Calculated properties

Within HSE06, ordered Mg$_{0.75}$Zn$_{0.25}$O in Pm$\bar{3}$m, No. 221 is found to have a computed largest eigenvalue gap in the neighborhood of the Fermi level of 3.934 eV and a computed HOMO-LUMO gap of 3.934 eV. Within r²SCAN+D3(BJ), a neutral Mg vacancy (next to 4 Te) in Mg2Zn3SeTe4 in Cm (30-atom cell) (remark: doubtful: the moment doesn't fit the electron count, so bands are partly filled on this k-mesh) is found to have a computed largest eigenvalue gap in the neighborhood of the Fermi level of 0.857 eV and a computed HOMO-LUMO gap of 0.000 eV. Within PBE+D3(BJ), rock-salt CdS in Fm$\bar{3}$m, No. 225 is found to have a computed largest eigenvalue gap in the neighborhood of the Fermi level of 0.223 eV and a computed HOMO-LUMO gap of 0.223 eV. Experimentally, CdS (wurtzite, P63mc) has a band gap of 2.53 eV (300 K). Within rVV10, the Li$_\text{i}^{0}$ defect in SnGe$_{3}$Se$_{2}$Te$_{2}$ in Pm, No. 6 (32-atom supercell) is found to have a computed largest eigenvalue gap in the neighborhood of the Fermi level of 0.397 eV and a computed HOMO-LUMO gap of 0.000 eV. The Ta$_\text{Nb}^{0}$ defect in Li$_{2}$TaNbO$_{6}$ in R3, No. 146 (40-atom supercell) was studied in HSE06@PBE, where its computed largest eigenvalue gap in the neighborhood of the Fermi level equals 5.498 eV and its computed HOMO-LUMO gap equals 5.498 eV. Within HSE06, RbPb2PBr2 in P-6m2 is found to have a computed largest eigenvalue gap in the neighborhood of the Fermi level of 0.681 eV and a computed HOMO-LUMO gap of 0.681 eV. Within r2SCAN, the Ge$_\text{C}$ defect (site 2 of 2) in SnC$_{3}$O$_{8}$ in C2, No. 5 (1 out of 6) is found to have a computed largest eigenvalue gap in the neighborhood of the Fermi level of 3.352 eV and a computed HOMO-LUMO gap of 3.352 eV. Within HSE06, the v$_\text{O}^{0}$ defect (next to 3 Ga and 1 Sc) in Sc$_{2}$Ga$_{2}$SiO$_{8}$ in C2/m, No. 12 (39-atom supercell) is found to have a computed largest eigenvalue gap in the neighborhood of the Fermi level of 3.811 eV and a computed HOMO-LUMO gap of 3.811 eV. The Hf$_\text{Ge}^{0}$ defect (site 2 of 2) in HfZrGe$_{2}$O$_{8}$ in C2, No. 5 (24-atom supercell) was studied in LAK, where its computed largest eigenvalue gap in the neighborhood of the Fermi level equals 4.982 eV and its computed HOMO-LUMO gap equals 4.982 eV. Within PBE, ordered Sn$_{0.5}$Si$_{0.5}$C in P6$_{3}$mc, No. 186 is found to have a computed largest eigenvalue gap in the neighborhood of the Fermi level of 1.121 eV and a computed HOMO-LUMO gap of 1.121 eV. YLuTa$_{2}$O$_{8}$ in C2, No. 5 was studied in HSE06@PBE, where its computed largest eigenvalue gap in the neighborhood of the Fermi level equals 5.938 eV and its computed HOMO-LUMO gap equals 5.938 eV. Within PBEsol, the Sb$_\text{Se}$ defect in a sheet of HfSSe (1 out of 12) is found to have a computed largest eigenvalue gap in the neighborhood of the Fermi level of 0.417 eV and a computed HOMO-LUMO gap of 0.000 eV. Within LDA, ordered Mg$_{0.2}$Zn$_{0.8}$O in R3m, No. 160 is found to have a computed largest eigenvalue gap in the neighborhood of the Fermi level of 0.798 eV and a computed HOMO-LUMO gap of 0.798 eV. Experimentally, Mg0.2Zn0.8O (alloy, wurtzite, P63mc) has an optical gap of 3.75 eV (film, 300 K, nominal composition, Mg fraction 0.1725 by EDX, Tauc plot of absorption). Within HSE06, the As$_\text{Se}$ defect in Sn$_{2}$SeO$_{3}$ in R$\bar{3}$m, No. 166 (1 out of 4) is found to have a computed largest eigenvalue gap in the neighborhood of the Fermi level of 0.861 eV, a computed HOMO-LUMO gap of 0.689 eV, a net magnetic moment of the simulation cell (spin only) of 1 μ_B and a maximum atom-resolved spin moment of 0.333 μ_B. Within PBE, the Li$_\text{i}^{0}$ defect in K$_{2}$GeAs$_{2}$ in Ibam, No. 72 (30-atom supercell) is found to have a computed largest eigenvalue gap in the neighborhood of the Fermi level of 0.659 eV and a computed HOMO-LUMO gap of 0.000 eV. Within PBE, a neutral Ga vacancy in ScGaAlN3 in Imm2 (30-atom cell) (remark: doubtful: the moment doesn't fit the electron count, so bands are partly filled on this k-mesh) is found to have a computed largest eigenvalue gap in the neighborhood of the Fermi level of 1.713 eV and a computed HOMO-LUMO gap of 0.000 eV. Within PBE, the Li$_\text{Mg}$ defect (site 2 of 2) in Mg$_{2}$CdZn$_{3}$S$_{6}$ in P3m1, No. 156 (1 out of 6) is found to have a computed largest eigenvalue gap in the neighborhood of the Fermi level of 2.036 eV and a computed HOMO-LUMO gap of 0.000 eV. The Ge$_\text{As}$ defect (next to 3 Al and 1 Ga) in Ga$_{2}$AlAs$_{3}$ in P3m1, No. 156 (1 out of 12) was studied in mBJ, where its computed largest eigenvalue gap in the neighborhood of the Fermi level equals 1.404 eV and its computed HOMO-LUMO gap equals 0.000 eV. Within PBEsol, the P$_\text{Si}$ defect in B20 RuSi (1 out of 16) is found to have a computed largest eigenvalue gap in the neighborhood of the Fermi level of 0.247 eV and a computed HOMO-LUMO gap of 0.000 eV. In the lab, undoped RuSi (P213) shows a band gap of 0.31 eV (activated resistivity). Within r²SCAN+D3(BJ), cuprite (Cu$_{2}$O) is found to have a computed largest eigenvalue gap in the neighborhood of the Fermi level of 0.782 eV and a computed HOMO-LUMO gap of 0.782 eV. Measurements on Cu2O (Pn-3m) find a band gap of 2.2 eV (cuprite). Within HSE06@PBE, SnSSe in P3m1, No. 156 is found to have a computed largest eigenvalue gap in the neighborhood of the Fermi level of 0.999 eV and a computed HOMO-LUMO gap of 0.999 eV. When SnSSe (alloy, P-3m1) is measured, the band gap is 1.59 eV (nanostructure, diffuse reflectance). Sn substituting for Bi in orthorhombic BiSbSe3 in Pnma (12.5% Sn) was studied in PBE+D3(BJ), where its computed largest eigenvalue gap in the neighborhood of the Fermi level equals 0.552 eV and its computed HOMO-LUMO gap equals 0.000 eV. Within HSE06@PBE, alpha-Ge$_{3}$N$_{4}$ is found to have a computed largest eigenvalue gap in the neighborhood of the Fermi level of 3.718 eV and a computed HOMO-LUMO gap of 3.718 eV. Within HSE06, the Se$_\text{As}$ defect (site 2 of 3) in ordered AlP$_{0.5}$As$_{0.5}$ in Pm, No. 6 (1 out of 6) is found to have a computed largest eigenvalue gap in the neighborhood of the Fermi level of 1.883 eV and a computed HOMO-LUMO gap of 0.000 eV.